TiTa2C2 (space group C2/c, #15) was studied in vdW-DF2, where its calculated band gap equals 0.00 eV. The (101) surface of Nb4NiAs (space group P4/mcc) (7.8 Å film) was studied in DFT-r2SCAN, where its calculated band gap equals 0.00 eV. Within DFT-HSE06, CoNbGe2 (space group P4/nmm) is found to have a calculated band gap of 0.00 eV. Experiment gives bulk Ni3P (I-4) a band gap of 0 eV (a metal, no gap). A (0 0 1) slab of trinickel phosphide (Ni3P) (space group Cmcm, #63) (9.9 Å film) was studied in DFT-r2SCAN, where its calculated band gap equals 0.00 eV. Within DFT-HSE06, a (1 1 0) slab of YAu4Sn (space group P4/mmm, #123) (10.3 Å film) is found to have a calculated band gap of 0.00 eV. The (001) surface of TiCu4 (space group Pnma) (6.4 Å film) was studied in DFT-r2SCAN, where its calculated band gap equals 0.00 eV. A (10-10) slab of VIrGa (space group P-62m, #189) (12.4 Å film) was studied in DFT-r2SCAN, where its calculated band gap equals 0.00 eV. Ti5C2N3 (space group Immm, #71) was studied in DFT-HSE06, where its calculated band gap equals 0.00 eV. A film with its surfaces parallel to the (100) planes of Co3Ga (about 7 Å thick, with Al for the outermost Ga) was studied in DFT-HSE06, where its calculated band gap equals 0.00 eV. Ca3Bi2Sb (space group P63/mcm) was studied in DFT-PBEsol, where its calculated band gap equals 0.00 eV. Within DFT-HSE06, TiBi (space group P2_13, #198) is found to have a calculated band gap of 0.00 eV. A (0 1 0) slab of Hg2Zn3Se4Te (space group Imm2, #44) (6.3 Å film) was studied in DFT-HSE06, where its calculated band gap equals 1.34 eV. A (0 1 0) slab of Ag2SiTe3 (space group Cmc2_1, #36) (3.8 Å film) was studied in DFT-HSE06, where its calculated band gap equals 2.04 eV. A (0 1 0) slab of TiNb2Mo3 (space group Amm2, #38) (9.1 Å film) was studied in DFT-HSE06, where its calculated band gap equals 0.00 eV. Measurements on CdI2 (P63mc) find a band gap of 3.2 eV (an indirect gap, at an unstated temperature, by optical absorption, on a single crystal). An ultrathin sheet of cadmium iodide (CdI2) (space group R-3m, #166) (3 layers) was studied in HISS, where its calculated band gap equals 3.72 eV. An ultrathin sheet of W3Mo2S7Se3 (space group Cm, #8) (2 layers) was studied in HISS+SOC, where its calculated band gap equals 1.38 eV. Within WC, a (0 0 1) slab of WPt8 (space group I4/mmm, #139) (5.8 Å film) is found to have a calculated band gap of 0.00 eV. A (0 0 1) slab of CaPt4Ge2 (space group P4_2/mnm, #136) (9.8 Å film) was studied in r2SCAN+SOC, where its calculated band gap equals 0.00 eV. A (1 0 0) slab of Rh3In (space group Pmmn, #59) (9.0 Å film) was studied in DFT-HSE06, where its calculated band gap equals 0.00 eV. Within DFT-PBEsol, In3WO3F3 (space group R3, #146) is found to have a calculated band gap of 1.52 eV. A (1 1 0) slab of PdNi2Al3 (space group P4/mmm, #123) (6.2 Å film) was studied in DFT-HSE06, where its calculated band gap equals 0.00 eV. An ultrathin sheet of BaBi2O4 (space group R-3m, #166) (1 layer) was studied in HSE06+D3, where its calculated band gap equals 3.84 eV. Pb3CdS2Se2 (space group R-3m) was studied in HISS+SOC, where its calculated band gap equals 0.69 eV. The (11-20) surface of Rb2LiRhBr6 (space group P-3m1) (14.5 Å film) was studied in HISS, where its calculated band gap equals 3.53 eV.